First-principles data

crystal  space group  system  method  result  experiment
rhombohedral BiFeO<sub>3</sub>  -  uniaxial strain ε = -1% along [0001]  PBEsol  lowest optical phonon frequency at Γ (imaginary shown as negative) 90.91 cm^-1  -
2H-WS2  P63/mmc  -  vdW-DF-cx  calculated minimum direct energy gap 1.855 eV  smallest direct gap 1.98 eV (300 K, A exciton transition energy, exciton binding not added)
InAl3P3Sb  P3m1  -  LDA  incompressibility 73 GPa  -
ordered Mg<sub>0.25</sub>Zn<sub>0.75</sub>O  P-43m  external pressure of 8 GPa  rigid-ion Morse (force field)  mean atomic volume 11.2 Å^3/atom  -
Ag<sub>3</sub>InGa<sub>2</sub>S<sub>6</sub>  C2/m  -  evGW0@r2SCAN  calculated energy gap 2.04 eV  -
CaAuCuSi<sub>2</sub>  I-4m2  -  MACE-MPA-0 (machine-learned potential)  Hill-averaged shear modulus G<sub>H</sub> 40.47 GPa; Young's modulus (Voigt–Reuss–Hill average) 105.9 GPa; C<sub>11</sub> 148.5 GPa; C<sub>12</sub> 33.55 GPa; C<sub>13</sub> 78.07 GPa; C<sub>33</sub> 175.4 GPa  -
FeNi<sub>5</sub>  P4/mmm  -  HSEsol  net spin moment 1.17 Bohr magnetons per atom  -
ε-HfH<sub>2</sub>  I4/mmm  -  PET-OMAD-S (machine-learned potential)  mean atomic volume 8.5 Å^3/atom  volume 8.77 Å³/atom (diffraction)
tau-MnAl  -  uniaxial strain ε = -1% along [100]  r2SCAN+SOC  net spin moment 1.37 Bohr magnetons per atom  -
TaV<sub>2</sub>Pd<sub>2</sub>  Fmmm  -  r2SCAN+SOC  density of states within about 0.4 eV of the Fermi energy 0.916 states/eV per atom; mixing energy relative to Ta<sub>3</sub>Pd<sub>2</sub> and V<sub>3</sub>Pd<sub>2</sub> in the I4/mmm structure 62.54 meV atom⁻¹  -
CsGeSbI6  P312  at 4 GPa  r²SCAN  lowest optical phonon frequency at Γ (imaginary shown as negative) -31.99 cm^-1  -
δ-GaSe  P63mc  -1% uniaxial strain along [1-100]  PET-OMat-S+D3(BJ) (machine-learned potential)  lowest optical phonon frequency at Γ (imaginary shown as negative) 12.35 cm^-1  -